Computed values

According to LDA, Al4BSb3As2 (Cm, #8) (remark: doubtful: it includes the strain energy of another functional's geometry) has an energy of mixing from Al4BSb5 and Al4BAs5 in the Imm2 structure of 0.341 meV/atom.

At the MACE-MPA-0 (machine-learned potential) level, a neutral Al-on-Ga antisite in GaAlP2 (P-4m2) (32-atom cell, from the pure elements) shows a formation energy of -0.4 eV.

At the r2SCAN+rVV10 level, ordered YSc0.5Ga0.5N2(11-20) surface (R3m, #160) (4.9 Å thick film) shows an ionization energy of 3.4 eV.

According to MACE-MPA-0 (machine-learned potential), Ge_Ga in ordered Sc0.5Ga0.5N (R-3m, #166) (1/7 substitution) has a substitution energy of 1.5 eV.

At the SCAN level, a two-dimensional structure of Sn2NBr (Pmn21, #31) (2L) shows a calculated band gap of 0.5 eV.

At the r2SCAN+D3(BJ) level, rock-salt TaC(110) surface (Fm-3m, #225) (4.7 Å thick film) (remark: doubtful: the k-mesh, or the interpolation on it, may be too coarse) shows a density of states within about 0.2 eV of the Fermi level of 0.619 states/eV per atom.

According to PBEsol, O substituting for N (next to 6 Zr) in HfZr2N3 (P-3m1) (8.33% O) has a lattice constant a of 3.201 Å, a lattice constant c of 7.876 Å, a mean distance from the doped site to its 6 nearest neighbours of 2.320 Å and a change in volume per atom of -0.027 %.

At the PBE level, Ga substituting for W in WMoS2Se2 (P-6m2) (1 in 4) (remark: doubtful) shows a net spin moment of the cell of 0.294 μB and a largest spin moment on one atom of 0.034 μB.

At the r²SCAN level, Cs2SiCl6 (Fm-3m, #225) shows an electron effective mass of 0.67 electron masses.

At the PBE level, In8AuCuMn2 (P422, #89) (remark: not the ground state) shows a formation energy of 0.0 eV per atom.

According to WC, ordered In0.6Al0.4P0.6As0.4(11-20) surface (R3m, #160) (8.3 Å thick film) has an electron affinity of 3.9 eV.

At the PBEsol level, NbTiSi2(010) surface (Immm, #71) (4.5 Å thick film) shows a density of states within about 0.2 eV of the Fermi level of 0.581 states/eV per atom.

At the MACE-MPA-0+D3(BJ) (machine-learned potential) level, a two-dimensional structure of ordered AlTe0.5Se0.5 (R3m, #160) (1L) shows a cleavage energy of 0.2 J/m².

According to revPBE, ε-In2S3 has a calculated band gap of 0.6 eV. Experimentally, In2S3 (I41/amd) has a band gap of 2.12 eV (powder, optical characterisation).

According to PBE, NiPtTi2Si2 (P21/m, #11) (remark: doubtful: it includes the strain energy of another functional's geometry) has a formation energy of -0.9 eV per atom.

At the r2SCAN+D3(BJ)-ATM level, N substituting for O (next to 2 Cd and 4 Mg) in Mg2CdZnO4 (P4/mmm) (1 in 16) shows a substitution energy of 4.8 eV.

At the Stillinger-Weber (force field) level, HgCd2SeTe2 (P3m1, #156) shows a shear modulus (Hill average) of 19.66 GPa, a Young's modulus (Hill average) of 51.52 GPa, an elastic constant C11 of 74.26 GPa, an elastic constant C12 of 32.88 GPa, an elastic constant C13 of 29.37 GPa and an elastic constant C33 of 75.76 GPa.

According to HSE06@PBE, beta-Si3N4(0001) surface (7.3 Å thick film) has a calculated band gap of 3.3 eV. When bulk Si3N4 (amorphous) is measured, the band gap is 5.0 eV (approximate value).

According to PBE, Si(111) surface (slab thickness 12.6 Å, H-passivated) has a calculated smallest direct gap of 1.711 eV. As measured, bulk Si (diamond, Fd-3m) has a smallest direct gap of 3.4 eV (approximate).

According to PBE+D3(BJ), a neutral Sn-on-Mg antisite (site 1 of 3) in Mg4SnSi3N8 (C2) (32-atom cell, from the pure elements) (remark: doubtful: it includes the strain energy of another functional's geometry) has a formation energy of 4.1 eV.

At the r²SCAN level, V2CSi(11-20) surface (R-3m, #166) (4.3 Å thick film) shows a mean distance to the nearest neighbour of 2.062 Å, a distance between the film's outermost nuclei of 2.940 Å and a shortest distance between two atoms of 1.945 Å.

At the PBEsol level, Pb6S5Se(10-10) surface (P-3m1, #164) (7.3 Å thick film) shows a calculated band gap of 0.9 eV.

At the PBEsol level, In5Sb4Bi(11-20) surface (R3m, #160) (9.3 Å thick film) shows a surface energy of 0.4 J/m².

At the PBEsol level, TaTiGe2Si2(100) surface (C2, #5) (4.3 Å thick film) shows a work function of 4.4 eV.

According to LDA, ZrGeSi4N8 (Pm) has an electron effective mass of 0.77 electron masses.

At the SCAN level, v_C[0] in Zr3CN (R3c, #161) (30-atom supercell) shows a density of states within about 0.4 eV of the Fermi level of 0.619 states/eV per atom.

At the PBE level, ordered ZnS0.5Se0.5(010) surface (Pmc21, #26) (20.5 Å thick film) shows a calculated band gap of 1.6 eV.

According to HSE06@PBE, Mg3SSeTe(11-20) surface (P3m1, #156) (6.4 Å thick film) has a calculated smallest direct gap of 3.168 eV.

According to PBE, a (100) slab of rutile (TiO2) (9.3 Å thick film) has an electron affinity of 5.3 eV. In experiments on TiO2 (rutile, P42/mnm), the electron affinity is 3.9 eV (approximate).

According to PBE, Al_Sb[0] (next to 1 Al and 3 Ga) in AlGa5Sb6 (P2, #3) (24-atom supercell, referenced to the pure elements) (remark: doubtful: it includes the strain energy of another functional's geometry) has a formation energy of 1.5 eV.

According to PBE, rock-salt CsCl(001) surface (3.4 Å thick film) (remark: doubtful: it includes the strain energy of another functional's geometry) has a surface energy of 0.1 J/m².

At the r²SCAN level, Ge substituting for Si in TiMoSi (Ima2) (1 in 8) shows a substitution energy of 0.7 eV.